- BaSrSe2O8 (P-3m1, trigonal), in the unit cell of BaSrS2O8: DFT (r2SCAN) average nearest-neighbor distance 1.791 angstrom, Se-site bond length averaged over the 4 nearest neighbours 1.638 angstrom
- magnesium manganese boride MgMn2B2 (I4/mmm, tetragonal): DFT (PBEsol) net magnetic moment μ 0.18 μB/atom
- Co-Pt-Pd compound CoPt2Pd5 (I4/mmm, tetragonal), alternating spin-up and spin-down (110) planes: BEEF-vdW net magnetic moment μ 0.00 μB/atom
- C4H6I2N2Zn (Cmcm, orthorhombic), P = 2 GPa: MACE-MPA-0+D3(BJ) (machine-learned potential) cell volume per atom 15.0 Å³ per atom [measured: C4H6I2N2Zn (Cmcm) at ambient pressure: volume = 17.37 Å³/atom (220 K, diffraction)]
- Co-Cu-Sn compound CoCu3Sn4 (P4/mmm, tetragonal): MACE-MPA-0 (machine-learned potential) (remark: doubtful: it relaxed to a cell whose proportions differ from the given one's by over 8%) ΔE_f 0.19 eV per atom
- Tl4F3Br (Pmmm, orthorhombic): hybrid DFT (HSE06) theoretical bandgap energy 2.55 eV
- C4H6O2 (Fdd2, orthorhombic), P = 8 GPa: HSE06+D3 theoretical bandgap energy 6.00 eV
- Pd-Ag-Sn compound Pd4Ag3Sn2 (C2/m, monoclinic): PET-OMat-S (machine-learned potential) (remark: without LO-TO splitting) highest Γ-point phonon frequency 172 cm^-1